Calculated properties

| formula | space group | case | method | remark | result | measured |
|---|---|---|---|---|---|---|
| B2 TiPt | - | - | LDA | - | V/N 15 Å3/atom | volume 16.26 Å³/atom (diffraction) |
| LaCrGe3 | P63/mmc | -3% uniaxial strain along [11-20] | PBE | - | average strain perpendicular to the loading direction 0.747 % | - |
| vanadium(IV) selenide (VSe2) | - | atomically thin sheet | PBE | - | average nearest-neighbor distance ⟨dNN⟩ 2.497 Å; thickness t measured between outermost atomic centres 3.158 Å; unit-cell parameter a 3.351 Å; average of the 6 shortest interatomic distances from the V site 2.497 Å | - |
| Ta2SbAsS10 | #6 | at 10 GPa | r²SCAN+D3(BJ)-ATM | - | density of states within about 0.4 eV of the Fermi energy 0.259 states/eV per atom | - |
| K2SeBr3I3 | R3m | - | PET-OMat-S (machine-learned potential) | - | softest optical mode frequency at q = 0 (negative if unstable) -30.59 cm^-1 | - |
| ditantalum silicide (Ta2Si) | #140 | - | PBE | without LO-TO splitting | ω_max(Γ) 422 cm^-1 | - |
| PbCd2Se3 | #164 | - | r2SCAN | - | ΔEf -0.7 eV per atom | - |
| Cu2InAlO4 | Imm2 | - | LDA | doubtful | hole effective mass mh* harmonically averaged over directions 3.879 m₀ | - |
| Be3La2P4 | #187 | - | PET-OMAD-S (machine-learned potential) | - | G_VRH 30.81 GPa; VRH Young's modulus 78.79 GPa; single-crystal elastic constant C11 98.01 GPa; single-crystal elastic constant C12 33.25 GPa; single-crystal elastic constant C13 39.91 GPa; single-crystal elastic constant C33 114.2 GPa | - |
| CuAu-ordered Ga2SbAs | P-4m2 | -1.6% biaxial strain in the (110) plane | PBE | - | εzz (z normal to the (110) plane) 1.413 % | - |
| HfSn3O8 | #12 | +2.4% biaxial strain in the (001) plane, other dimensions held | PBE | - | electron effective mass m* 0.25 m₀ | - |
| Nb3WO8 | #65 | - | SCAN | - | density of states within about 0.4 eV of the Fermi energy 0.403 states/eV per atom | - |